Computed values

WMoSe₂Te₂ (space group #187) by rev-vdW-DF2 -> bulk modulus 46 GPa
cubic perovskite magnesium titanate by DFT-PBEsol (remark: without LO-TO splitting) -> maximum zone-center phonon frequency (no LO-TO splitting) 642 cm-1; vs measured: MgTiO3 (R-3): highest zone-centre phonon 714 cm⁻¹ (powder, 293 K, Raman spectroscopy)
Ti2HfCN2 (space group Imm2), +1% uniaxial strain along [100] by DFT-PBE -> density of electronic states g(E) within roughly 0.2 eV on either side of the Fermi level 0.364 states/eV per atom
Al6PAs5 (space group P3m1) by PET-OMAD-S (machine-learned potential) -> heat of formation -0.4 eV atom⁻¹
TiO2 (space group P3121) by DFT-PBE -> atomic volume 19 Å³/atom; vs measured: TiO2 (P42/mnm): volume 10.38 Å³/atom (diffraction)
SrGeTeO₆ (space group #149) by DFT-PBE -> atomic volume 14 Å³/atom; vs measured: volume 13.34 Å³/atom (diffraction)
WMo3Te8 (space group Pmm2) by DFT (LDA) (remark: doubtful) -> electron effective mass m* 0.49 m_0
Ba₂SrTi₃O₉ (space group #156) by WC (remark: doubtful: it includes the strain energy of another functional's geometry) -> heat of formation -3.4 eV atom⁻¹
cesium sodium lanthanum chloride (space group #123), at 6 GPa by HSE06@PBE -> theoretical VBM–CBM gap 5.3 eV
delafossite CuInO2 (space group R-3m), +2.25% biaxial strain in the (11-20) plane by DFT-PBE -> E_strain 10.80 meV per atom, average in-plane stress (tensile positive) 5.184 GPa
AlCu (space group P-6m2) by DFT-PBE -> lattice parameter along the a axis 2.797 Å, c-axis lattice parameter 4.062 Å, crystallographic density Dx 5.461 g/cm3, average nearest-neighbor distance 2.595 Å, smallest first-neighbour distance of aluminum 2.595 Å, maximum first-shell Al–neighbour separation r_max 2.797 Å; vs measured: AlCu (body-centered orthorhombic): density 5.13 g/cm³
WMoN₂ (space group #156), +4.5% shear strain between [1-100] and [11-20] by DFT-r2SCAN -> theoretical VBM–CBM gap 0.0 eV
K₆Cr₂O₇ (space group #14) by PBE+U -> largest local spin magnetic moment μ_spin 1.940 μ_B
PdPtSe₂S₂, atomically thin sheet, +2.25% uniaxial strain along a shortest lattice vector by PET-OMAD-S+D3(BJ) (machine-learned potential) (remark: without LO-TO splitting) -> maximum zone-center phonon frequency (no LO-TO splitting) 424 cm-1
KCuH3 (space group I4/mcm), +3% biaxial strain in the (001) plane, other dimensions held by PET-OMAD-S (machine-learned potential) (remark: without LO-TO splitting) -> maximum zone-center phonon frequency (no LO-TO splitting) 1609 cm-1
GaBAsSb (space group #160) by r2SCAN+rVV10 -> lattice parameter along the a axis 3.298 Å, c-axis lattice parameter 25.05 Å, crystallographic density Dx 5.851 g/cm3, average nearest-neighbor distance 2.251 Å
WSSe (space group #164), +1.5% biaxial strain in the (0001) plane by PBE+D3(BJ) -> strain component in the direction normal to (0001) -0.515 %
GaAlSe3 (space group Cm) by DFT-PBEsol -> heat of formation -0.6 eV atom⁻¹
MgGe2PbO5 (space group P3m1), at 0.5 GPa by rVV10 -> atomic volume 15 Å³/atom
B1 vanadium carbide, +1% biaxial strain in the (001) plane by DFT (LDA) -> density of electronic states g(E) within roughly 0.2 eV on either side of the Fermi level 0.546 states/eV per atom, ⟨vF⟩ 4.788 10⁵ m/s, E_strain 3.659 meV per atom, average in-plane stress (tensile positive) 7.780 GPa
Sc₂TiN₂O₂ (space group #187) by DFT-HSE06 -> theoretical VBM–CBM gap 1.3 eV
MoTaN₂ (space group #58) by PET-MAD-S 1.6 (machine-learned potential) (remark: without LO-TO splitting) -> maximum zone-center phonon frequency (no LO-TO splitting) 561 cm-1
Sc₂GeSiO₇ (space group #8), +1.6% biaxial strain in the (001) plane by DFT-HSE06 (remark: doubtful: it includes the strain energy of another functional's geometry) -> E_strain 1.659 meV per atom
L12 LaPd₃ by MACE-MPA-0 (machine-learned potential) -> atomic volume 19 Å³/atom; vs measured: volume 18.98 Å³/atom (diffraction)